AgO [P21/c], wavelength: 589 | HSE06 with independent particles | independent-particle optical dielectric constant from the HSE06 band structure: 9.24
ordered AgInTe₀.₅Se₁.₅ [C2] | HSE06 with independent particles | independent-particle optical dielectric constant from the HSE06 band structure: 7.10 | HSE06 absorption coefficient at 248 nm: 62.36 per μm
MnTi₂S₆ [P-3m1] | HSE06 with independent particles | independent-particle optical dielectric constant from the HSE06 band structure: 11.20 | HSE06 absorption coefficient at 193 nm: 118.84 per μm
Sr₂VO₄ [Fd-3m] | HSE06 with independent particles | independent-particle optical dielectric constant from the HSE06 band structure: 3.55 | HSE06 absorption coefficient at 193 nm: 33.18 per μm [lab value: Sr2VO4 (I4/mmm): electronic permittivity = 5.83 (polycrystal, 280 K, Lorentz fit to infrared reflectivity)]
Sr₂AuSb [Fm-3m] | HSE06 with independent particles | independent-particle optical dielectric constant from the HSE06 band structure: 18.79 | HSE06 absorption coefficient at 193 nm: 102.86 per μm
Ca₂V₃O₈ [C2/m] | HSE06 with independent particles | independent-particle optical dielectric constant from the HSE06 band structure: 4.34 | HSE06 absorption coefficient at 193 nm: 50.80 per μm
AgIn₂AsS₂ [I-4m2] | HSE06 with independent particles | independent-particle optical dielectric constant from the HSE06 band structure: 6.99 | HSE06 absorption coefficient at 248 nm: 62.98 per μm